DFT results

Task: estimate the PW91 result for the (11-20) surface plane of calcium cadmium arsenide (CaCd<sub>2</sub>As<sub>2</sub>) in P-3m1, trigonal (8.9 Å film).
Answer: conduction band minimum below the vacuum level 3.91 eV

Task: estimate the r2SCAN meta-GGA result for the (010) surface plane of tantalum vanadium oxide (TaVO<sub>5</sub>) in P2<sub>1</sub>/m, monoclinic (9.3 Å film).
Answer: conduction band minimum below the vacuum level 5.21 eV

Q: What does WC give for the In<sub>3</sub>PAsSb (010) surface in Cm, monoclinic (8.9 Å film)?
A: The conduction band minimum below the vacuum level is 3.74 eV.

Q: What does DFT (PBE) give for the AlIn<sub>2</sub>Sb<sub>2</sub>As (010) surface in Imm2, orthorhombic (6.6 Å film)?
A: The conduction band minimum below the vacuum level is 4.35 eV.

Q: What does vdW-DF-cx give for the (11-20) surface of InAlO3 in R3c (5.2 Å film)?
A: The conduction band minimum below the vacuum level is 4.83 eV.

Q: What does rev-vdW-DF2 give for the ordered AlP<sub>0.2</sub>As<sub>0.8</sub> (11-20) surface in R3m, rhombohedral (4.0 Å film)?
A: The conduction band minimum below the vacuum level is 3.86 eV.

Task: estimate the r2SCAN meta-GGA result for a two-dimensional structure of InSbTe<sub>3</sub> (remark: doubtful).
Answer: conduction band minimum below the vacuum level 4.49 eV

Q: What does PBE+D3(BJ) give for a two-dimensional structure of Sb<sub>2</sub>OTe<sub>2</sub> in C2/m, monoclinic (1 layer)?
A: The conduction band minimum below the vacuum level is 3.75 eV.

Q: What does DFT (PBE) give for the (001) surface plane of barium silver oxide (BaAgO<sub>2</sub>) in Cmcm, orthorhombic (4.4 Å film)?
A: The conduction band minimum below the vacuum level is 4.05 eV.

Q: What does HSE06 hybrid DFT give for a two-dimensional structure of Ti<sub>2</sub>Tl<sub>2</sub>AsPSe<sub>10</sub> in Cm, monoclinic (2 layers)?
A: The conduction band minimum below the vacuum level is 4.51 eV.

Task: estimate the revPBE result for the (111) surface of antifluorite Mg2Sn in Fm-3m (7.9 Å film).
Answer: conduction band minimum below the vacuum level 3.09 eV

Task: estimate the DFT (PBE) result for the (100) surface of BiSbSe3 in Pnma (5.8 Å film).
Answer: conduction band minimum below the vacuum level 4.47 eV

Q: What does DFT-LDA give for a sheet of 2H-WS2 in P63/mmc (2 layers)?
A: The conduction band minimum below the vacuum level is 4.17 eV.
Experiment gives WS2 (R3m) an electron affinity of 3.62 eV (film, 1 layer, inverse photoemission with UPS).

Q: What does HSE06@PBE give for the (11-20) surface plane of indium aluminum antimonide (In<sub>2</sub>AlSb<sub>3</sub>) in P3m1, trigonal (4.5 Å film)?
A: The conduction band minimum below the vacuum level is 3.47 eV.

Task: estimate the DFT (PBE) result for the (100) surface plane of matlockite (PbFCl) (10.2 Å film).
Answer: conduction band minimum below the vacuum level 3.02 eV

Task: estimate the DFT (PBE) result for the (11-20) surface of InGaAsSb in R3m (6.5 Å film).
Answer: conduction band minimum below the vacuum level 4.54 eV

Task: estimate the DFT (PBE) result for the (11-20) surface of PbCdSeTe in R3m (4.3 Å film).
Answer: conduction band minimum below the vacuum level 3.50 eV

Task: estimate the DFT (PBEsol) result for the β-Si<sub>3</sub>N<sub>4</sub> (0001) surface (5.9 Å film).
Answer: conduction band minimum below the vacuum level 3.98 eV
Measurements on Si3N4 (amorphous) find an electron affinity of 2 eV.

Task: estimate the DFT (PBE) result for the (11-20) surface of InGaAlAs3 in P3m1 (4.2 Å film).
Answer: conduction band minimum below the vacuum level 3.59 eV

Q: What does HSE06@PBE give for the NaCl-type NaH (001) surface (12.0 Å film)?
A: The conduction band minimum below the vacuum level is 0.80 eV.

Task: estimate the HSE06@PBE result for the (110) surface plane of cadmium telluride (CdTe) (11.7 Å film).
Answer: conduction band minimum below the vacuum level 3.79 eV
Experimentally, CdTe (zinc blende, F-43m) has an electron affinity of 4.28 eV (300 K).

Q: What does DFT (PBE) give for the (010) surface of orthorhombic ZnGeN2 in Pna21 (13.0 Å film)?
A: The conduction band minimum below the vacuum level is 4.44 eV.

Task: estimate the r2SCAN+D3(BJ) result for a sheet of Hf4TiSnS12 in P-1 (1 layer).
Answer: conduction band minimum below the vacuum level 5.84 eV

Task: estimate the DFT (PBEsol) result for the (110) surface of CdZnTe2 in I-42d (4.4 Å film).
Answer: conduction band minimum below the vacuum level 3.22 eV